{"formula": "MnSc3O6", "sg": "R-3", "xc": "DFT-HSE06", "calculated smallest valence-to-conduction band separation at the same k-point [eV]": 1.84}
{"formula": "In3AsTe3", "sg": "Cm", "xc": "DFT-HSE06", "calculated smallest valence-to-conduction band separation at the same k-point [eV]": 0.45, "bandgap calculated with spin–orbit coupling (SOC) [eV]": 0.36}
{"formula": "Ba5As2O2", "sg": "C2/m", "xc": "DFT-HSE06", "calculated smallest valence-to-conduction band separation at the same k-point [eV]": 1.76, "bandgap calculated with spin–orbit coupling (SOC) [eV]": 1.70}
{"formula": "Ba4Ce2O7", "sg": "Cmce", "xc": "DFT-r2SCAN", "calculated smallest valence-to-conduction band separation at the same k-point [eV]": 0.62, "bandgap calculated with spin–orbit coupling (SOC) [eV]": 0.55}
{"formula": "Ba3Fe3NbSi2O14", "sg": "P321", "xc": "DFT-HSE06", "calculated smallest valence-to-conduction band separation at the same k-point [eV]": 4.28, "density [g/cm^3]": 4.74, "formation energy ΔE_cp relative to the most competing phases [meV/atom]": -8}
{"formula": "BaPt2S3", "sg": "P41212", "xc": "DFT-HSE06", "calculated smallest valence-to-conduction band separation at the same k-point [eV]": 2.28}
{"formula": "Sr2ZnMoO6", "sg": "P21/c", "xc": "DFT-HSE06", "calculated smallest valence-to-conduction band separation at the same k-point [eV]": 3.85}
{"formula": "HfO2", "sg": "Pbcn", "xc": "DFT-HSE06", "calculated smallest valence-to-conduction band separation at the same k-point [eV]": 6.47, "bandgap calculated with spin–orbit coupling (SOC) [eV]": 6.41, "measured": "HfO2 (monoclinic, P21/c): smallest direct gap = 5.61 eV (powder, 300 K, diffuse reflectance), band gap = 5.8 eV"}
{"formula": "zinc-blende BePo", "xc": "DFT-HSE06", "calculated smallest valence-to-conduction band separation at the same k-point [eV]": 2.53, "bandgap calculated with spin–orbit coupling (SOC) [eV]": 1.37, "density [g/cm^3]": 7.25, "formation energy ΔE_cp relative to the most competing phases [meV/atom]": -152, "measured": "density = 7.3 g/cm³ (sphalerite)"}
{"formula": "BiScO4", "sg": "P2/c", "xc": "DFT-HSE06", "calculated smallest valence-to-conduction band separation at the same k-point [eV]": 2.82, "bandgap calculated with spin–orbit coupling (SOC) [eV]": 2.83, "density [g/cm^3]": 7.04, "formation energy ΔE_cp relative to the most competing phases [meV/atom]": 54}
{"formula": "thortveitite-type Lu2Si2O7", "xc": "DFT-HSE06", "calculated smallest valence-to-conduction band separation at the same k-point [eV]": 6.49, "bandgap calculated with spin–orbit coupling (SOC) [eV]": 6.49, "measured": "optical gap = 7.15 eV (10 K, exciton peak in synchrotron VUV luminescence excitation)"}
{"formula": "SrTi(BO3)2", "sg": "R-3", "xc": "DFT-HSE06", "calculated smallest valence-to-conduction band separation at the same k-point [eV]": 5.01, "bandgap calculated with spin–orbit coupling (SOC) [eV]": 4.88, "density [g/cm^3]": 3.73, "formation energy ΔE_cp relative to the most competing phases [meV/atom]": 6}
{"formula": "BaSrInNbO6", "sg": "F-43m", "xc": "DFT-HSE06", "calculated smallest valence-to-conduction band separation at the same k-point [eV]": 5.26, "bandgap calculated with spin–orbit coupling (SOC) [eV]": 5.21}
{"formula": "Sr3Al2O6", "sg": "I4/mmm", "xc": "DFT-HSE06", "calculated smallest valence-to-conduction band separation at the same k-point [eV]": 3.87, "bandgap calculated with spin–orbit coupling (SOC) [eV]": 3.65, "measured": "Sr3Al2O6 (Pa-3): band gap = 6.3 eV"}
{"formula": "CaTeO3", "sg": "Pnma", "xc": "DFT-HSE06", "calculated smallest valence-to-conduction band separation at the same k-point [eV]": 4.71}
{"formula": "Sb2(TeO3)3", "sg": "P21/c", "xc": "DFT-HSE06", "calculated smallest valence-to-conduction band separation at the same k-point [eV]": 4.23, "bandgap calculated with spin–orbit coupling (SOC) [eV]": 4.13, "density [g/cm^3]": 4.55, "formation energy ΔE_cp relative to the most competing phases [meV/atom]": 77}